With SevenNet-l3i5 (machine-learned potential), we obtain for the (100) surface of Cu2ScN2I (space group I-4m2) (4.0 Å film) a surface energy of 0.18 J/m2.
With DFT (PBEsol), we obtain for a F-for-O substitution (site 1 of 3) in monoclinic Te2GeO6 (space group P2_1/c) (x_F = 8.33%) (remark: doubtful) a lattice constant c of 8.829 Å and a change in volume per atom of 5.060 %.
Calculations on a neutral Cd vacancy in wurtzite CdSe (space group P63mc) (36-atom cell, Se-rich) with DFT (PBEsol) yield a formation energy of 2.20 eV.
With r2SCAN meta-GGA, we obtain for monoclinic Rb6IBr5 (space group C2/m) a lattice constant a of 11.89 Å, a lattice constant b of 8.376 Å, a lattice constant c of 9.329 Å, a density of 3.919 g/cm³, a mean distance to the nearest neighbour of 3.573 Å and a mean distance from I to its 8 nearest neighbours of 3.666 Å.
Calculations on the (010) surface plane of orthorhombic ordered W0.6Mo0.4 (space group Fmmm) (4.4 Å thick film) with PET-OMat-S (machine-learned potential) yield a surface energy of 2.88 J/m2.
Experiment gives ZrTe (Pnma) a volume of 24.20 Å³/atom (293 K, diffraction). Calculations on MnP-type zirconium monotelluride with rVV10 yield a volume of 25.5 Å³/atom.
With DFT (PBEsol), we obtain for the (100) surface plane of monoclinic magnesium metasilicate (MgSiO3) (space group C2/m) (5.2 Å thick film) a surface energy of 1.07 J/m2.
Calculations on monoclinic ordered VMo4Ge1.5Si1.5 (space group C2) with r2SCAN meta-GGA yield a density of states within about 0.4 eV of the Fermi level of 0.593 states/eV per atom.
Calculations on a (0001)-oriented slab of copper (Cu) (thickness of about 13 Å, with substitution of the outermost Cu by Rh) with DFT-LDA yield a calculated band gap of 0.00 eV.
With DFT (PBEsol), we obtain for In3GaAl4P6As2 (space group Pm) a mean distance from Ga to its 4 nearest neighbours of 2.390 Å and a mean distance from In to its 4 nearest neighbours of 2.530 Å.
With DFT-LDA, we obtain for the (100) surface of CuH2 (space group P42/mnm) (6.3 Å film) a distance between the film's outermost nuclei of 5.906 Å and a shortest distance between two atoms of 1.620 Å.
Calculations on Au7Cu (space group C2/m) with DFT-LDA yield a density of states within about 0.4 eV of the Fermi level of 0.275 states/eV per atom.
Calculations on a Sb-for-Ge substitution in rhombohedral ordered Ge0.75Si0.25O2 (space group R-3) (1/6 substitution) with r2SCAN meta-GGA (remark: doubtful) yield a substitution energy of 2.14 eV.
Calculations on the (11-20) surface of AgGaNBr (space group R3m) (6.7 Å film) with HSE06 hybrid DFT yield an electron affinity of 4.49 eV.
With rev-vdW-DF2, we obtain for monoclinic Bi8O8Te3Se (space group C2/m) (remark: doubtful: it includes the strain energy of another functional's geometry) an energy of mixing from Bi2O2Se and Bi2O2Te in the I4/mmm structure of 5.327 meV/atom.
Calculations on an Al-for-Fe substitution (next to 6 Fe and 5 Ge) in hexagonal Fe3Ge2 (space group P-6m2) (x_Al = 16.7%) with DFT (PBEsol) yield a lattice constant a of 3.949 Å, a lattice constant c of 4.985 Å, a mean distance from the doped site to its 11 nearest neighbours of 2.596 Å and a change in volume per atom of 3.670 %.
Calculations on trigonal ordered Mg0.25Cd0.75Se0.5Te0.5 (space group P3m1) with DFT (PBE) yield a mean electron effective mass of 0.08 m_e.
Calculations on a Co-for-Cr substitution in rhombohedral lanthanum chromite (LaCrO3) (space group R-3c) (1/6 substitution) with DFT (PBE) yield a substitution energy of 2.78 eV.
With PET-OMat-S (machine-learned potential), we obtain for monoclinic ordered Ta1.5Nb1.5CN2 (space group Cm) a bulk modulus of 284 GPa.
Calculations on a N-for-O substitution (site 3 of 5) in orthorhombic HfNb3O8 (space group Immm) (1/16 substitution) with optB88-vdW (remark: doubtful: it includes the strain energy of another functional's geometry) yield a substitution energy of 2.71 eV.
With DFT (PBEsol), we obtain for the (10-10) surface plane of hexagonal Ga2InTl3C3 (space group P-62m) (10.7 Å thick film) a surface energy of 1.06 J/m2.
Calculations on a Sn-for-Al substitution in calcite-type aluminum orthoborate (1/8 substitution) with r2SCAN meta-GGA (remark: doubtful: it includes the strain energy of another functional's geometry) yield a substitution energy of 6.69 eV.
With DFT (PBEsol), we obtain for the (111) surface of vacancy-ordered double perovskite Rb2PdCl6 (space group Fm-3m) (22.7 Å film) an electron affinity of 5.42 eV.
Calculations on monoclinic ordered GeS0.5Se1.5 (space group C2) with DFT (PBEsol) yield a calculated widest gap near the Fermi level of 1.409 eV and a calculated gap between filled and empty levels of 1.409 eV.
With DFT (PBEsol), we obtain for a nanosheet of Ge2SiH (bromine replacing the outermost hydrogen) an ionization energy of 5.37 eV.
With HSE06 hybrid DFT, we obtain for a neutral vacant O site (next to 4 Cr) in a sheet of AlCr3O4Cl4 (24-atom supercell) (remark: doubtful) an electron affinity of 4.72 eV.
With DFT (PBEsol), we obtain for Ti3CN2 (space group P-3m1) a lattice constant a of 2.995 Å, a lattice constant c of 7.339 Å, a density of 5.347 g/cm³, a mean distance to the nearest neighbour of 2.109 Å and a shortest distance between two atoms of 2.103 Å.
With PBE+D3(BJ), we obtain for a nanosheet of monoclinic ordered BiSbSe1.5Te1.5 (space group Pm) (1 layer thick) (remark: doubtful) an ionization energy of 5.16 eV.
With r2SCAN meta-GGA, we obtain for a C-for-N substitution (site 2 of 4) in trigonal ordered Ga2.5Al0.5N2As (space group P3m1) (1/12 substitution) (remark: doubtful) a substitution energy of 0.83 eV.
Calculations on a C-for-N substitution (site 2 of 8) in monoclinic ordered Sn1.5Ge0.5SiN4 (space group Pm) (x_C = 6.25%) with LAK yield a calculated gap between filled and empty levels of 1.380 eV.
Calculations on a Sb-for-Se substitution (site 1 of 2) in trigonal ordered GaTe0.25Se0.5S0.25 (space group P3m1) (1/8 substitution) with r²SCAN+D3(BJ) yield a lattice constant a of 3.798 Å, a lattice constant c of 16.32 Å, a mean distance from the doped site to its 3 nearest neighbours of 2.600 Å and a change in volume per atom of 0.892 %.
Calculations on a neutral vacant Li site (site 1 of 2) in cubic lithium antimonide (Li3Sb) (space group Pm-3m) (32-atom supercell) with r2SCAN meta-GGA yield a mean outward shift of the defect site's first shell of neighbours of -0.020 Å and a largest shift of a host atom of 0.120 Å.